PBEsol gives a (010)-oriented monoclinic BaPCl surface [Cc, no. 9] (film thickness 4.7 Å) an IP of 3.74 eV. HSEsol gives a (10-10)-oriented trigonal Mg3Zn2CdO6 surface [P31m, no. 157] (film thickness 5.0 Å) a computed energy gap of 3.56 eV. PBE predicts that the (010) surface of PtPdSi2 [Pmc21] (18.3 Å film) has a work function Φ of 4.77 eV. LAK predicts that a sheet of AlIn3Ga2Se6 (remark: doubtful) has a conduction band minimum below the vacuum level of 3.67 eV. PET-MAD-S 1.6 (machine-learned potential) predicts that the V_Sn^{0} defect in orthorhombic AgCu2Sn [Cmcm, no. 63] (32-atom cell, chemical potentials of the pure elements) has a formation enthalpy of 1.22 eV. PBEsol gives the H_i^{0} defect in orthorhombic FeAs2 [Pnnm, no. 58] (24-atom supercell) a max. displacement of host atoms of 0.084 Å. PET-OMAD-S (machine-learned potential) gives a neutral N vacancy in MoN [P63/mmc] (32-atom cell, N-rich) a formation enthalpy of 1.64 eV. In the lab, Mo0.5W0.5Se2 (monolayer, P63/mmc) shows an optical gap of 1.65 eV (monolayer, 12 K, photoluminescence). LDA predicts that P substituting for Se (next to 3 W) in WMoSe4 [P-6m2] (1 in 16) has a computed maximum bandgap in the neighbourhood of the Fermi energy of 0.476 eV and a computed energy gap between occupied and unoccupied states of 0.000 eV.